Computed values

Q: What does r2SCAN+D3(BJ) give for NbTiReWS8 (space group Pmm2)?
A: The theoretical energy gap is 0.0 eV.

Task: estimate the DFT (PBE) result for Li3SrAlTe4 (space group P-43m) (under biaxial strain of +2% in the (001) plane).
Answer: density 3.670 g cm⁻³, mean distance to the closest neighbouring atom 2.809 Å, shortest bond length from Al to its first coordination sphere 2.672 Å, distance from Al to its farthest first-shell neighbor 2.672 Å and lattice strain Δd/d_0 of the (001) planes -1.926 %

Q: What does DFT (PBE) give for Nb3Si3C5 (space group Cm)?
A: The average DOS within approximately ±0.4 eV of the Fermi level is 0.192 states/eV per atom.

Task: estimate the DFT-LDA result for BiIn3O6 (space group R3) (+2% biaxial strain in the (0001) plane).
Answer: theoretical smallest direct gap 2.092 eV

Task: estimate the DFT (PBEsol) result for SnSi2 (space group P-3m1).
Answer: G_VRH 41.93 GPa, VRH-averaged elastic modulus E 104.4 GPa, elastic tensor component C11 125.8 GPa, elastic tensor component C12 41.42 GPa, elastic tensor component C13 33.97 GPa and elastic tensor component C33 145.5 GPa

Q: What does r2SCAN meta-GGA give for Mg3Zn5Te8 (space group Pm)?
A: The avg. NN distance at the Te site (4 neighbors) is 2.707 Å.

Task: estimate the r2SCAN meta-GGA result for alpha-caesium tin iodide (under uniaxial strain of -2% in the [001] direction) (remark: doubtful).
Answer: elastic strain energy 2.745 meV atom⁻¹

Task: estimate the PET-MAD-S 1.6 (machine-learned potential) result for In2CS (space group R3m).
Answer: elastic tensor component C44 18.50 GPa, polycrystalline Poisson's ratio ν (Hill average) 0.311, longitudinal wave velocity of the polycrystalline aggregate 4.601 km s⁻¹, transverse sound velocity v_t of the polycrystalline aggregate 2.412 km s⁻¹ and θ_D from elastic constants 291.6 K

Q: What does DFT (PBEsol) give for HfTa2Mo3C6 (space group Pm)?
A: The shortest bond length from Ta to its first coordination sphere is 2.162 Å and the distance from Ta to its farthest first-shell neighbor is 2.240 Å.

Q: What does DFT (PBE) give for HgMgSeTe (space group Pmm2)?
A: The lowest optical phonon frequency at Γ (imaginary shown as negative) is 28.40 cm-1.

Task: estimate the revTPSS result for WGeSi (space group I4mm) (+2.25% shear deformation between [100] and [001]).
Answer: average DOS within approximately ±0.2 eV of the Fermi level 0.151 states/eV per atom and mean Fermi velocity ⟨v_F⟩ 5.048 10⁵ m/s

Task: estimate the DFT (PBE) result for TaSi3C2Ge2 (space group Pm) (under uniaxial strain of +0.8% in the [100] direction).
Answer: lattice parameter a 5.171 Å, lattice parameter b 2.986 Å, length of lattice vector c 7.615 Å, density 6.137 g cm⁻³, mean distance to the closest neighbouring atom 2.057 Å and shortest bond length from C to its first coordination sphere 1.818 Å

Q: What does DFT (PBEsol) give for CoCu2Al (space group R-3m)?
A: The unscreened plasma frequency along c is 5.478 eV, the orientation-averaged ρλ product is 8.964 10⁻¹⁶ Ω m², the (ρλ)_ab is 7.883 10⁻¹⁶ Ω m² and the ρ_0λ along c is 12.35 10⁻¹⁶ Ω m².

Q: What does SCAN give for Bi (elemental bismuth) (space group P4/nmm) (under 1.5 GPa) (remark: doubtful)?
A: The atomic volume is 33 Å³/atom.
In experiments on Bi (R-3m) at ambient pressure, the volume is 35.39 Å³/atom (diffraction).

Q: What does SevenNet-0 (machine-learned potential) give for Pb2F3Cl (space group R3m)?
A: The elastic tensor component C44 is 10.09 GPa, the polycrystalline Poisson's ratio ν (Hill average) is 0.335, the longitudinal wave velocity of the polycrystalline aggregate is 2.863 km s⁻¹, the transverse sound velocity v_t of the polycrystalline aggregate is 1.428 km s⁻¹ and the θ_D from elastic constants is 170.9 K.

Task: estimate the r2SCAN meta-GGA result for Cu2STe (space group Cm).
Answer: average DOS within approximately ±0.4 eV of the Fermi level 0.712 states/eV per atom